VRh (P4/mmm) / r2SCAN / a-axis length: 2.721 Å / c lattice constant: 3.632 Å / mass density: 9.501 g/cm³ / average nearest-neighbour interatomic distance: 2.646 Å / average distance between V and its 12 nearest neighbours: 2.671 Å [observed: a = 2.749, c = 3.595 Å (diffraction)]
MgLaNO (Pmc2_1, no. 26), substitutional Au impurity at the Mg site, 1 in 8 / PBEsol+D3 (remark: doubtful: it includes the strain energy of another functional's geometry) / energy of substitution: 3.22 eV
PdAgF6 (P-1, no. 2), substitutional O impurity at the F site (site 1 of 6), 1 in 36 / SOGGA (remark: doubtful: the average over energy may be far from the value at the Fermi level itself, and can even change the other way) / average DOS within approximately ±0.4 eV of the Fermi level: 0.547 states/eV per atom
Cs2Sr2AsBi (P4mm, no. 99), neutral As vacancy defect, 24-atom cell, from the pure elements / SevenNet-0 (machine-learned potential) (remark: doubtful: it relaxed to a cell whose proportions differ from the given one's by over 8%) / formation energy E_f: 1.91 eV
KMnSb (P4/nmm, no. 129), (100) slab, 6.8 Å film / r2SCAN (remark: not the ground state; doubtful: it includes the strain energy of another functional's geometry) / surface energy: 0.58 J/m2
BaAgSeF (P4/nmm), Sr substituting for Ba, 1 in 8 / HSE06 / calculated largest gap near E_F: 2.203 eV / calculated E_LUMO − E_HOMO: 2.203 eV
Ba2Cu4Zn5 (C2/m, no. 12) / OFR2 / average DOS within approximately ±0.4 eV of the Fermi level: 0.462 states/eV per atom
TlNi3O6 (C2/m, no. 12), (010) slab, 16.9 Å film / r2SCAN+rVV10 / net spin moment: 0.10 Bohr magnetons per atom
Hf6C5O (C2/m, no. 12), (010) slab, 9.8 Å film / PBEsol / work function: 3.81 eV
CoPt3 (P4/mmm, no. 123) / PET-OMat-S (machine-learned potential) / G_H: 79.13 GPa / polycrystalline Young's modulus (Hill): 210.1 GPa / elastic constant C11: 374.5 GPa / elastic constant C12: 102.1 GPa / elastic constant C13: 153.8 GPa / elastic constant C33: 263.9 GPa
In2S5 (C2/m) / HSE06+D3 / volume: 24.9 A^3/atom
MgLa2Ir3Ge4 (P-4m2) / r2SCAN+SOC / average DOS within approximately ±0.4 eV of the Fermi level: 0.540 states/eV per atom
ordered Mg0.5Hg0.5Te0.5Se0.5 (Pm, no. 6) / HSE12s (remark: doubtful: it includes the strain energy of another functional's geometry) / mixing enthalpy with respect to Pmn21 MgHgTe2 and Pmn21 MgHgSe2: 16.82 meV atom⁻¹
FeMo3B4 (Pm, no. 6) / HISS / average DOS within approximately ±0.4 eV of the Fermi level: 0.261 states/eV per atom / near-E_F spin polarization: -6.97 % / highest spin magnetic moment among all atomic sites: 3.129 μ_B
TiPt2Cu (I4/mmm, no. 139) / r2SCAN / ΔH_f: -0.83 eV atom⁻¹
HfVO4, (001) film, about 10 Å thick ({110} on the underlying tetragonal axes), with Se for the outermost O / mBEEF / calculated bandgap energy: 0.00 eV